Task: estimate the DFT-r2SCAN result for La$_{3}$Zn$_{2}$Al$_{3}$ intermetallic (Cmcm).
Answer: formation enthalpy -0.46 eV/atom

Q: What does r2SCAN+rVV10 give for cubic BN?
A: The formation enthalpy is -1.37 eV/atom.
Measurements on it find a formation enthalpy of -266.8 kJ/mol (cubic (c-BN), 298 K, fluorine combustion calorimetry).

Task: estimate the DFT-r2SCAN result for ordered Ba$_{0.5}$Sr$_{0.5}$O (R-3m).
Answer: formation enthalpy -2.85 eV/atom

Task: estimate the DFT-r2SCAN result for LaY$_{2}$BiTa$_{2}$O$_{12}$ (C2/c).
Answer: formation enthalpy -3.07 eV/atom

Task: estimate the DFT-r2SCAN result for the titanium rhenium nitride Ti$_{2}$ReN (R-3m).
Answer: formation enthalpy -1.09 eV/atom

Task: estimate the DFT-r2SCAN result for CuZn2GaO4 (Pmn21).
Answer: formation enthalpy -1.49 eV/atom

Task: estimate the r2SCAN+rVV10 result for La2H4Br (R-3m).
Answer: formation enthalpy -1.02 eV/atom

Q: What does DFT-r2SCAN give for the aluminum titanium oxide Al$_{26}$Ti$_{6}$O$_{43}$ (R-3)?
A: The formation enthalpy is -3.13 eV/atom.

Task: estimate the DFT-r2SCAN result for Ti$_{3}$In intermetallic (I4/mmm).
Answer: formation enthalpy -0.20 eV/atom

Q: What does DFT-r2SCAN give for the tantalum chromium germanide Ta$_{2}$Cr$_{3}$Ge (Cmcm)?
A: The formation enthalpy is -0.12 eV/atom.

Q: What does DFT-r2SCAN give for WC-type TaC (P-6m2)?
A: The formation enthalpy is -0.26 eV/atom.
Experiment gives TaC (Fm-3m) a formation enthalpy of -35 kcal/mol (298 K).

Task: estimate the DFT-r2SCAN result for A15 Mo$_{3}$Si (Pm-3n).
Answer: formation enthalpy -0.33 eV/atom
Measurements on it find a formation enthalpy of -125.2 kJ/mol (single crystal, 298 K).

Q: What does DFT-r2SCAN give for HfRuRh2In2 (P4mm)?
A: The formation enthalpy is -0.64 eV/atom.

Q: What does DFT-r2SCAN give for RaNdFe2O5 (P4/mmm)?
A: The formation enthalpy is -2.47 eV/atom.

Task: estimate the DFT-r2SCAN result for the tantalum manganese germanide Ta$_{2}$Mn$_{3}$Ge (P6$_{3}$/mmc).
Answer: formation enthalpy -0.22 eV/atom

Q: What does DFT-r2SCAN give for CdIn2GeN4 (Pmn21)?
A: The formation enthalpy is -0.11 eV/atom.

Task: estimate the DFT-r2SCAN result for Ca2SnO4 (Pbam).
Answer: formation enthalpy -2.73 eV/atom

Task: estimate the DFT-r2SCAN result for LiBaN (P63/mmc).
Answer: formation enthalpy -0.35 eV/atom

Task: estimate the DFT-r2SCAN result for Hf$_{2}$OsZn intermetallic (P4/mmm).
Answer: formation enthalpy -0.52 eV/atom

Q: What does DFT-r2SCAN give for the lithium zinc oxide Li$_{2}$Zn$_{3}$O$_{4}$ (P-4m2)?
A: The formation enthalpy is -1.71 eV/atom.

Q: What does DFT-r2SCAN give for GeSi$_{2}$O$_{6}$ (C2)?
A: The formation enthalpy is -2.59 eV/atom.

Task: estimate the DFT-PBEsol result for Ta$_{2}$W$_{2}$Re intermetallic (I4/mmm).
Answer: formation enthalpy -0.25 eV/atom

Q: What does DFT-r2SCAN give for Hf3Ta2C4 (P-3m1)?
A: The formation enthalpy is -0.95 eV/atom.

Task: estimate the DFT-r2SCAN result for CaGeN$_{2}$ (I-42d).
Answer: formation enthalpy -0.80 eV/atom

Task: estimate the DFT-PBEsol result for Zr$_{2}$CuAl$_{8}$ intermetallic (P4/mmm).
Answer: formation enthalpy -0.36 eV/atom

Task: estimate the DFT-r2SCAN result for Hf5ZnB8 (R-3m).
Answer: formation enthalpy -0.93 eV/atom

Q: What does DFT-r2SCAN give for the zirconium tungsten silicide ZrWSi (Pnma)?
A: The formation enthalpy is -0.68 eV/atom.

Q: What does r2SCAN+rVV10 give for beta-Si$_{3}$N$_{4}$ (P6$_{3}$/m)?
A: The formation enthalpy is -1.34 eV/atom.
Experimentally, Si3N4 (P63/m) has a formation enthalpy of -828 kJ/mol (powder, 298.15 K, fluorine combustion calorimetry).

Task: estimate the DFT-r2SCAN result for the tantalum rhenium boride TaRe$_{3}$B$_{2}$ (Fmm2).
Answer: formation enthalpy -0.36 eV/atom

Q: What does DFT-r2SCAN give for Ta$_{2}$N$_{3}$F (C2/m)?
A: The formation enthalpy is -1.69 eV/atom.

Task: estimate the DFT-r2SCAN result for CuBS$_{2}$ (I-42d).
Answer: formation enthalpy -0.45 eV/atom

Q: What does DFT-r2SCAN give for W$_{4}$Cr intermetallic (I4/mmm)?
A: The formation enthalpy is 0.10 eV/atom.